crystal & space group & case & functional & remark & result & measured \\
\hline
LaNiRuGe2 & I-4m2, no. 119 & - & r²SCAN+rVV10 & - & E_f -0.7 eV/atom & - \\
TaNbP2 & Pmm2, no. 25 & - & HSE06 & - & E_f -1.2 eV/atom & - \\
LaBiAl2O6 & R3, no. 146 & - & r²SCAN+D4 & - & lowest optical-branch frequency at the BZ center (negative for an imaginary mode) 82.19 1/cm; average ε∞ 5.067; n∞ (orientational average) 2.251; birefringence n∥ − n⊥ relative to the optic axis -0.044 & - \\
L12 Fe3Pt & Pm-3m, no. 221 & +3% biaxial strain in the (111) plane & MEAM (force field) & - & volume per atom 13 Å³/atom & unstrained Fe3Pt (Pm-3m): volume = 14.49 Å³/atom (diffraction) \\
WFe3 & Pm-3m, no. 221 & - & OFR2 & - & E_f 0.1 eV/atom & - \\
NaLi3Cl2I2 & C2, no. 5 & - & PBEsol & - & volume per atom 28 Å³/atom & - \\
BaLa2Ag & P4mm & - & HSE06 & - & computed band gap Eg 0.0 eV & - \\
RbAlC2O6 & R-3, no. 148 & - & HSE06 & doubtful & mh* (harmonic average over directions) 4.273 mₑ & - \\
TaPtAl & I4mm, no. 107 & - & LDA & - & computed band gap Eg 0.0 eV & - \\
Hg2Zn3SSe4 & R3m, no. 160 & +3.6% biaxial strain in the (11-20) plane, other dimensions held & r2SCAN & - & lowest optical-branch frequency at the BZ center (negative for an imaginary mode) 21.41 1/cm & - \\
Mn4InAl & Cmmm, no. 65 & - & vdW-DF3-opt2 & - & density of states within about 0.2 eV of the Fermi energy 0.999 states/eV per atom & - \\
CuBS2 & P21 & - & PBEsol & - & transverse elastic wave velocity in the polycrystal 3.236 km/s; θD from the mean sound velocity 433.2 K & - \\
InGaTe2 & P3m1, no. 156 & -1.2% biaxial strain in the (0001) plane & r²SCAN+D3(BJ) & - & lattice parameter a 4.138 angstrom; lattice constant c 17.56 angstrom; theoretical density 5.608 g/cm^3; mean nearest-neighbour distance 2.675 angstrom; d_min(Te–first shell) 2.688 angstrom; largest Te–ligand distance in the first coordination shell 2.804 angstrom & - \\
Au4CuSi & Cmmm & - & rev-vdW-DF2 & doubtful: it includes the strain energy of another functional's geometry & E_f 0.0 eV/atom & - \\
Hg2ZnSeTe2 & Imm2 & -1.2% uniaxial strain along [100] & PBEsol & - & computed band gap Eg 0.0 eV & - \\
Li2CdGeBr6 & R3, no. 146 & - & PET-OMat-S (machine-learned potential) & - & B0 25 GPa & - \\